Simulation summary

## Ca2 La1 Lu1 (P4mm, #99)
PBEsol results
electronic density of states near the Fermi level (within about 0.2 eV): 1.301 states/eV per atom
average Fermi velocity: 1.644 10⁵ m/s
shear modulus (VRH average): 14.47 GPa
isotropic Young's modulus in the Voigt–Reuss–Hill (VRH) scheme: 36.38 GPa
elastic constant C11: 49.77 GPa
elastic constant C12: 3.83 GPa

## Br2 I1 La1 (R-3m, #166)
LDA results
remark: doubtful
conduction-band effective mass: 3.54 m₀

## InAlN2 (P3m1), -0.8% uniaxial strain along [1-100]
r²SCAN results
unit-cell parameter a: 3.291 angstrom
lattice constant c: 5.464 angstrom
crystallographic density D_x: 5.471 g/cm^3
nearest-neighbor distance averaged over all atoms: 1.947 angstrom
shortest bond length from Al to its first coordination sphere: 1.858 angstrom
distance from Al to its farthest first-shell neighbor: 1.986 angstrom

## Ga2 Ir2 Y1 (I4/mmm, #139)
MACE-MPA-0 (machine-learned potential) results
remark: without LO-TO splitting
highest-frequency Γ mode without LO–TO splitting: 254 cm-1

## Mg2Al2Te4Se (P-3m1), -1% uniaxial strain along [1-100]
vdW-DF2 results
lowest optical phonon frequency at Γ (imaginary shown as negative): -35.99 cm-1

## ZnAlNO (Pmc21)
revPBE0 results
calculated band-gap energy: 4.21 eV

## δ-AuSn
LDA results
cell volume per atom: 22.0 Å^3/atom
lab value: volume 22.35 Å³/atom (diffraction)

## Mo1 Ta1 W3 (I4mm, #107)
PBEsol results
electron-phonon resistivity at 300 K: 4.3 μΩ·cm

## Co1 Fe2 (I4/mmm, #139), at 8 GPa
PBEsol+SOC results
total magnetic moment per atom: 2.31 μB per atom

## As1 In1 O3 (R3m, #160)
HSE06 results
unit-cell parameter a: 5.811 angstrom
lattice constant c: 8.031 angstrom
crystallographic density D_x: 5.043 g/cm^3
nearest-neighbor distance averaged over all atoms: 1.856 angstrom

## Cd2 Hg1 S2 Te1 (P3m1, #156)
TASK results
calculated minimum vertical band gap: 0.239 eV

## cubic perovskite KTaO3
HSE06 results
calculated band-gap energy: 3.51 eV
lab value: band gap 3.5 eV (powder, diffuse reflectance)

## Al5 N2 P3 (Imm2, #44)
PBEsol results
E_f: -0.74 eV/atom

## Ge7 Pb1 (Pmm2, #25)
r²SCAN results
crystallographic density D_x: 5.971 g/cm^3
nearest-neighbor distance averaged over all atoms: 2.493 angstrom
unit-cell parameter a: 4.109 angstrom
lattice parameter b: 8.264 angstrom
lattice constant c: 5.861 angstrom
average of the 4 shortest interatomic distances from the Pb site: 2.679 angstrom

## Ag1 Au3 Pd6 Sb2 (Cm, #8)
WC results
cell volume per atom: 16.7 Å^3/atom

## C5 Si2 Ta2 Ti1 (P3m1, #156)
r²SCAN results
cell volume per atom: 12.4 Å^3/atom

## Mg4IrPtSi2 (P-6m2), on the lattice of Mg4IrPtAl2
SCAN+rVV10 results
electronic density of states near the Fermi level (within about 0.2 eV): 0.150 states/eV per atom

## zinc-blende GaSb (F-43m), +1.6% biaxial strain in the (111) plane
SCAN0 results
calculated band-gap energy: 1.08 eV
lab value: unstrained GaSb (F-43m): band gap 0.67 eV (direct)

## alpha-AlAsO4, +0.75% biaxial strain in the (0001) plane
PBEsol results
elastic strain energy: 0.288 meV per atom
average in-plane normal stress (+ tensile, − compressive): 0.433 GPa

## Al3 Ir5 (Cmmm, #65)
MN12-SX results
calculated band-gap energy: 0.00 eV

## ordered Mg0.6Zn0.2Cd0.2 (Imm2, #44), at 1.5 GPa
r²SCAN results
electronic density of states near the Fermi level (within about 0.2 eV): 0.273 states/eV per atom

## Mn2CoZn (P4mm), +0.75% biaxial strain in the (100) plane
PET-OMat-S (machine-learned potential) results
lowest optical phonon frequency at Γ (imaginary shown as negative): 172.7 cm-1

## RbTlCuAuI4 (C2)
PBEsol+D3(BJ) results
remark: doubtful: it includes the strain energy of another functional's geometry
E_f: -0.67 eV/atom

## 3R beta-CuCNS (R3m)
PBEsol+D3(BJ) results
cell volume per atom: 16.2 Å^3/atom
lab value: CuCNS (Pbca): volume 16.53 Å³/atom (diffraction)